Simulation summary

1. Cu3Nb2Si in #194, substitutional Ta impurity at the Nb site (TaNb), on 1 of 12 sublattice sites: r2SCAN meta-GGA average DOS within approximately ±0.4 eV of the Fermi level 0.895 states/eV per atom
2. InSb-IV (110) in #63, 13.0 Å thick film: MS1 (remark: doubtful: it includes the strain energy of another functional's geometry) surface energy σ 0.58 J/m2
3. Ti2Te in #139, neutral H at an interstitial site (H_{i}), calculated in a cell of 27 atoms: PBEsol+DMFT largest local d moment surviving at long times in the paramagnet 0.222 μ_B, highest instantaneous on-site magnetic moment of the d electrons 1.695 μ_B
4. IrGe4 (001) in #68, 11.4 Å thick film: HSEsol calculated band gap 0.00 eV
5. RuB in Immm, (010) surface, 7.4 Å film: vdW-DF3-opt2 average DOS within approximately ±0.2 eV of the Fermi level 0.642 states/eV per atom
6. ZrTi2Fe3 in P4/mmm: HSE06 hybrid DFT average DOS within approximately ±0.4 eV of the Fermi level 0.167 states/eV per atom
7. Hg3Cd5Se4Te4 in #6, substitutional Ga impurity at the Hg site (GaHg) (site 1 of 3), on 1 of 6 sublattice sites: GAM calculated energy separation between the highest filled and lowest empty states 0.000 eV
8. Pt3RhZr2Si4 in #115: DFT (PBEsol) average DOS within approximately ±0.4 eV of the Fermi level 0.274 states/eV per atom
9. B5As3Sb2 in C2, (100) surface, 11.7 Å film: r2SCAN meta-GGA surface energy σ 1.68 J/m2
10. AgPd2Sr2 in #127: DFT (PBEsol) (remark: doubtful) average DOS within approximately ±0.2 eV of the Fermi level 0.491 states/eV per atom
11. Pt3MgO8 in #166, 2D sheet, 2-layer stack: HSE06+D3(BJ) (remark: doubtful) work function φ 8.11 eV
12. ordered Zr0.8Ti0.2In (110) in #123, 4.4 Å thick film: HSE06 hybrid DFT work function φ 3.92 eV
13. Mg2BaO3 (100) in #71, 8.9 Å thick film: HSE06 hybrid DFT surface energy σ 1.30 J/m2
14. TlAgO2 (11-20) in #166, 8.6 Å thick film: DFT-LDA surface energy σ 0.73 J/m2
15. Al6P5Sb in #5, neutral Al-site vacancy (VAl) (site 3 of 3), calculated in a cell of 36 atoms: mBEEF calculated maximum bandgap in the neighbourhood of the Fermi energy 0.980 eV, calculated energy separation between the highest filled and lowest empty states 0.000 eV
16. Ni7Ru in #225, substitutional Ir impurity at the Ru site (IrRu), on 1 of 4 sublattice sites: r2SCAN meta-GGA substitution energy -0.36 eV
17. SnIn3Ag10Sb2 in #6, neutral antisite In on the Ag sublattice (InAg) (site 3 of 10), calculated in a cell of 32 atoms: r2SCAN meta-GGA average DOS within approximately ±0.4 eV of the Fermi level 0.302 states/eV per atom
18. KAuBr3 in C2/m, (100) surface, 5.4 Å film: HISS ionization potential (IP) 6.37 eV
19. Cr2MnO8 in #147, 2D sheet, 1-layer: DFT-LDA maximum spin magnetic moment on a single atom 2.670 μ_B
20. SnPt4Ge3Se4 in #1: PET-OMat-S (machine-learned potential) transverse wave speed cT in a polycrystalline solid 2.378 km/s, θD from elastic constants 292.3 K
21. Ga5Co4Fe in #123: DFT (PBEsol) magnetic moment 0.02 Bohr magnetons per atom
22. CrTi4N5 in #166: PBEsol+DMFT largest local d moment surviving at long times in the paramagnet 2.247 μ_B, highest instantaneous on-site magnetic moment of the d electrons 2.648 μ_B
23. Co2NiAgAl4 in Cmmm, (100) surface, 15.1 Å film: BEEF-vdW work function φ 4.20 eV
24. Ga2In4P5As in #8, neutral In-site vacancy (VIn) (site 1 of 4), calculated in a cell of 36 atoms: DFT (PBEsol) (remark: doubtful: the moment doesn't fit the electron count, so bands are partly filled on this k-mesh) total magnetic moment per cell 0.681 μ_B, maximum spin magnetic moment on a single atom 0.131 μ_B
25. AlNi4La2P3 in #115, substitutional Hg impurity at the Al site (HgAl), on 1 of 4 sublattice sites: r²SCAN+rVV10+SOC substitution energy 1.42 eV
26. PtIrSc2 in #65: HSE06 hybrid DFT average DOS within approximately ±0.4 eV of the Fermi level 0.372 states/eV per atom
27. FeTaB4 (11-20) in #191, 7.7 Å thick film: DFT (PBEsol) calculated band gap 0.00 eV
28. AgGdMg in #157: DFT (PBEsol) (remark: not the ground state) a 7.594 Å, unit-cell parameter c 4.185 Å
29. GaCsCl3 in #2: r2SCAN meta-GGA (remark: doubtful: it includes the strain energy of another functional's geometry) heat of formation -1.74 eV/atom
30. HgMg2Se3 in #9: HSE06 hybrid DFT mean nearest-neighbour (NN) distance of mercury for a coordination number of 4 2.677 Å
31. RbSbS2 in #2: r2SCAN meta-GGA a 6.595 Å, b-axis lattice constant 6.610 Å, unit-cell parameter c 12.08 Å [observed: a = 6.473, b = 6.473 Å (experimental cell quoted from the ICSD, on the paper's own axes)]
32. Tl4Cd8Ag4S15Cl in #8: r²SCAN+D4 (remark: doubtful) maximum spin magnetic moment on a single atom 0.021 μ_B